Compound, Space group, Case, Functional, Remark, Result, expt.
ZrNiSi, P-62m, -, mBEEF, -, average volume per atom 14.7 Å3/atom, -
Ga2PN, #123, under biaxial strain of -1.2% in the (001) plane, OFR2, -, density of states N(E) averaged over approximately E_F ± 0.2 eV 0.403 states/eV per atom; average Fermi velocity 5.484 10⁵ m/s; E_strain 2.888 meV atom⁻¹; mean biaxial stress (tension positive) -3.912 GPa, -
Fe2Co2Al, R-3m, -, HSE06, -, formation energy -0.39 eV atom⁻¹, -
ordered Hg0.25Zn0.75Se0.5Te0.5, #156, uniaxial strain ε = -1.5% along [11-20], r2SCAN, doubtful: the gap is so narrow that the bands may be crossed or inverted, computed bandgap energy 0.03 eV, -
BeZnGeSiAs4, I-4, -, WC, -, hole eff. mass (directional harmonic avg.) 0.157 m_e, -
chalcopyrite CdGeAs2, -, -, PBEsol, -, unit cell dimension a 5.942 Å; cell parameter along the c axis 11.31 Å; ρ 5.569 g/cm^3; mean nearest-neighbor separation 2.491 Å; avg. distance from Cd to its 4 NNs 2.623 Å, "a = 5.93, c = 11.22 Å (experimental value quoted from earlier work), density 5.6 g/cm³ (crystalline state)"
cubic InN, -, under an applied pressure of 2.5 GPa, r2SCAN, -, average volume per atom 15.4 Å3/atom, InN (P63mc) at ambient pressure: volume 15.39 Å³/atom (diffraction)
In2Ni, #140, -, SG4, -, computed bandgap energy 0.00 eV, -